Computed values

Task: estimate the optB86b-vdW result for Pb3(BO3)2 (C2/m).
Answer: average volume per atom 15.1 Å³/atom

Q: What does HSE06 give for Ga2SrTe2Se2 (Fddd)?
A: The average volume per atom is 30.4 Å³/atom.

Task: estimate the r2SCANh result for In16Sr15GeO40 (P1).
Answer: average volume per atom 15.6 Å³/atom

Task: estimate the r²SCAN result for double perovskite MnNiSm2O6.
Answer: average volume per atom 11.1 Å³/atom

Task: estimate the r²SCAN result for Ti8O9 (C2/m) (no spin).
Answer: average volume per atom 9.8 Å³/atom

Q: What does r2SCAN+U give for CuTi2O5 (C2/c)?
A: The average volume per atom is 10.6 Å³/atom.

Task: estimate the r²SCAN result for TmCu4Ge2 (P42/mnm).
Answer: average volume per atom 14.8 Å³/atom

Q: What does LDA give for ThAs (Fm-3m)?
A: The average volume per atom is 25.8 Å³/atom.
Measurements on it find a volume of 26.62 Å³/atom (diffraction).

Q: What does r²SCAN give for α-quartz-type GaAsO4 (P3121)?
A: The average volume per atom is 13.8 Å³/atom.
As measured, it has a volume of 13.63 Å³/atom (293 K, diffraction).

Task: estimate the r2SCAN+rVV10 result for GaBe2CuTe4 (I-4).
Answer: average volume per atom 24.5 Å³/atom

Q: What does r²SCAN give for Ti36In18N17F (P-3m1) (no spin)?
A: The average volume per atom is 14.4 Å³/atom.

Q: What does r2SCAN+rVV10 give for Zn3IrBa (Imma)?
A: The average volume per atom is 22.1 Å³/atom.

Task: estimate the PBEsol result for CoFe3Nb2 (P63/mmc).
Answer: average volume per atom 12.4 Å³/atom

Task: estimate the r²SCAN result for CrHf14ZrO32 (P1).
Answer: average volume per atom 11.4 Å³/atom

Task: estimate the r²SCAN result for YZrGa3 (Cmcm).
Answer: average volume per atom 20.1 Å³/atom

Q: What does r2SCAN+rVV10 give for AuLiI4 (P21/c)?
A: The average volume per atom is 33.2 Å³/atom.
When it is measured, the volume is 33.09 Å³/atom (diffraction).

Q: What does r²SCAN give for Co5Fe (Cmmm)?
A: The average volume per atom is 11.1 Å³/atom.

Task: estimate the r²SCAN result for C14 Laves phase Re2Dy.
Answer: average volume per atom 18.5 Å³/atom

Q: What does r2SCAN+U give for Rb2NiO2 (I4/mmm)?
A: The average volume per atom is 22.6 Å³/atom.
Experiment gives it a volume of 22.82 Å³/atom (diffraction).

Q: What does HSEsol give for Al7Ag8CaTe16 (I-4)?
A: The average volume per atom is 30.5 Å³/atom.

Q: What does r²SCAN give for pyrochlore V2Lu2O7?
A: The average volume per atom is 11.0 Å³/atom.

Q: What does r²SCAN give for Y2Ba9Si6O24 (R-3)?
A: The average volume per atom is 15.8 Å³/atom.

Task: estimate the HSE06+D3 result for Bi3ScS6 (R-3).
Answer: average volume per atom 25.1 Å³/atom

Q: What does PBEsol give for AlAgV (P4/nmm)?
A: The average volume per atom is 14.9 Å³/atom.

Q: What does PBEsol give for VTa2C2 (R-3m)?
A: The average volume per atom is 11.7 Å³/atom.

Q: What does r2SCANh give for Ga26VN27 (Fm-3m)?
A: The average volume per atom is 9.3 Å³/atom.

Task: estimate the r²SCAN result for La2HgO2S2 (C2/m).
Answer: average volume per atom 23.5 Å³/atom

Q: What does r2SCAN+rVV10 give for SnHf3 (I4/mmm)?
A: The average volume per atom is 21.5 Å³/atom.

Task: estimate the r²SCAN result for Ga2PtLa (Cmcm).
Answer: average volume per atom 20.6 Å³/atom

Task: estimate the r²SCAN result for Mo2W3Nb (Imma).
Answer: average volume per atom 16.1 Å³/atom

Q: What does r2SCAN+rVV10 give for Mo3CsCl7 (P-31c)?
A: The average volume per atom is 26.4 Å³/atom.

Task: estimate the r2SCAN+rVV10 result for BiZr4Te3 (P-6m2).
Answer: average volume per atom 24.5 Å³/atom